First-principles data

bixbyite yttrium oxide was studied in r2SCAN meta-GGA, where its rigidity modulus μ of the isotropic aggregate equals 66.1 GPa, its polycrystalline elastic modulus E equals 173 GPa, its isotropic Poisson's ratio equals 0.307, its c11 equals 223 GPa, its c12 equals 112 GPa and its c13 equals 112 GPa. Experimentally, it has a shear modulus of 65.5 GPa (cubic, polycrystal, 298 K, resonance), a Young's modulus of 170 GPa (ceramic), a Poisson's ratio of 0.295 (293 K), a C11 of 233 GPa (cubic, single crystal, 298 K) and a C12 of 112.4 GPa (single crystal, 295 K, Brillouin spectroscopy).
W5B21 in P63/m was studied in vdW-DF3-opt2, where its rigidity modulus μ of the isotropic aggregate equals 242 GPa, its polycrystalline elastic modulus E equals 568 GPa and its isotropic Poisson's ratio equals 0.171.
Bi2Ga4O9 in Pbam was studied in rev-vdW-DF2, where its rigidity modulus μ of the isotropic aggregate equals 51.2 GPa, its polycrystalline elastic modulus E equals 130 GPa, its isotropic Poisson's ratio equals 0.265, its c11 equals 123 GPa, its c12 equals 69.1 GPa and its c13 equals 54.1 GPa.
matlockite-type barium fluorochloride in No. 129 was studied in HSEsol, where its rigidity modulus μ of the isotropic aggregate equals 21.6 GPa, its polycrystalline elastic modulus E equals 56.5 GPa, its isotropic Poisson's ratio equals 0.308, its c11 equals 80.6 GPa, its c12 equals 27.3 GPa and its c13 equals 39.2 GPa. As measured, it has a C11 of 71.9 GPa (sound velocities), a C12 of 28.2 GPa (sound velocities) and a C13 of 31.9 GPa (sound velocities).
Within r2SCAN meta-GGA, tetragonal germanium dioxide is found to have a rigidity modulus μ of the isotropic aggregate of 147 GPa, a polycrystalline elastic modulus E of 370 GPa, an isotropic Poisson's ratio of 0.254, a c11 of 325 GPa, a c12 of 187 GPa and a c13 of 178 GPa. In experiments on it, the shear modulus is 150.9 GPa (rutile, 293 K, Hill average of single-crystal elastic constants, ultrasonic pulse), the Young's modulus is 378 GPa (tetragonal), the Poisson's ratio is 0.256 (rutile, 293 K, Hill average of single-crystal elastic constants, ultrasonic pulse), the C11 is 337.2 GPa (single crystal, ultrasonics), the C12 is 188.2 GPa (single crystal, ultrasonics) and the C13 is 187.4 GPa (single crystal, ultrasonics).
Within r²SCAN+D3, NaCl-type yttrium monosulfide is found to have a rigidity modulus μ of the isotropic aggregate of 50.2 GPa, a polycrystalline elastic modulus E of 130 GPa, an isotropic Poisson's ratio of 0.292, a c11 of 256 GPa, a c12 of 27.6 GPa and a c13 of 27.6 GPa. In experiments on YS (Fm-3m), the shear modulus is 48.88 GPa (single crystal, isotropic average of ultrasonic single-crystal elastic constants), the Young's modulus is 125.5 GPa (single crystal, isotropic average of ultrasonic single-crystal elastic constants), the Poisson's ratio is 0.284 (single crystal, isotropic average of ultrasonic single-crystal elastic constants), the C11 is 250 GPa and the C12 is 20 GPa.
Nb in Im-3m was studied in rev-vdW-DF2, where its rigidity modulus μ of the isotropic aggregate equals 23.8 GPa, its polycrystalline elastic modulus E equals 68.5 GPa, its isotropic Poisson's ratio equals 0.436, its c11 equals 248 GPa, its c12 equals 142 GPa and its c13 equals 142 GPa. Experiment gives it a shear modulus of 38 GPa (annealed), a Young's modulus of 108 GPa (A2), a Poisson's ratio of 0.39 (298 K), a C11 of 246.5 GPa (bcc, single crystal, 300 K) and a C12 of 134.5 GPa (bcc, single crystal, 300 K, adiabatic).
CaB3O3(OH)5·4H2O in P21/c was studied in vdW-DF-cx (remark: it relaxed far from the starting structure), where its rigidity modulus μ of the isotropic aggregate equals 18.3 GPa, its polycrystalline elastic modulus E equals 46.2 GPa, its isotropic Poisson's ratio equals 0.265, its c11 equals 64.8 GPa, its c12 equals 19.1 GPa and its c13 equals 19.0 GPa.